Calculated properties

| compound | space group | system | method | remark | result | measured |
|---|---|---|---|---|---|---|
| CaHf₃N₄ | P6₃/mmc | - | r2SCAN | - | magnetic moment 0.0 μB/atom | - |
| half-Heusler yttrium platinum antimonide | - | - | r2SCANh | - | theoretical band gap E_g 0.9 eV | band gap = 0.16 eV (high-temperature resistivity) |
| (112) kesterite copper magnesium tin selenide surface | - | - | r2SCAN | may be polar | surface energy γ 0.5 J m⁻² | - |
| LiYSiO4 | P21/c | - | an estimate of Ce³⁺'s light (PBEsol ΔSCF and a learned potential's force constants) | - | estimated Ce³⁺ Stokes shift 0.34 eV; estimated FWHM of each of the two Ce³⁺ emission bands at 300 K 235 meV | - |
| Al₅C₃N | P6₃/mmc | - | r2SCAN | - | D_calc 3.08 g/cc; energy relative to the most stable decomposition products 47 meV/atom; E_coh per atom 5.55 eV/atom | Al5C3N (P63mc): density = 3.039 g/cm³ (X-ray density, X-ray diffraction) |
| (100) C₇V₈ surface | P4₃32 | - | r2SCAN | - | surface energy γ 1.9 J m⁻² | - |
| In₁₂La₃Zr | P4/mmm | - | r2SCAN | - | ΔH_f -0.5 eV/atom | - |
| (221) Nb₃Sb₂Te₅ surface | Pm-3m | - | r2SCAN | - | surface energy γ 0.9 J m⁻² | - |
| dizirconium silicide (Zr₂Si) | I4/mcm | (101) surface plane | the study of a molecule's splitting in DFT (r2SCAN, on a path from the gas that only a learned potential relaxed) | on (101) | r2SCAN H₂(g) dissociative chemisorption barrier 0 eV | - |
| (112) FeGeRe₂ surface | I-4m2 | - | r2SCAN | - | electron work function 4.7 eV | - |
| Bi₁₄O₂₄S | Cm | Cu substituting for Bi | the study of a defect (r2SCAN, against HSE06's band edges) | - | energy of formation of the defect with the Fermi energy at the gap centre, in the growth limit that favours it 0.78 eV | - |
| potassium niobate (KNbO₃) | Amm2 | - | a search for hops corrected in HSE06 (with a learned potential, which alone relaxed some or all structures) | here with no correction for the supercell's size | O vacancy migration barrier along the lowest-energy path (HSE06) 0.50 eV | - |
| CNb₃ | Pmmn | Si in an interstitial position | r2SCAN | - | ΔM_tot of the cell on adding one Si atom 0.00 Bohr magnetons | - |
| (11-20) Hf₃Mn₈Nb surface | P3m1 | - | r2SCAN | - | surface energy γ 2.2 J m⁻² | - |
| SrCu3Si2 | P6/mmm | - | r2SCAN | - | G-modulus 47 GPa; modulus of elasticity in tension 122 GPa | - |
| N₂NbSc | R-3m | - | r2SCAN | - | G-modulus 164 GPa; modulus of elasticity in tension 409 GPa | - |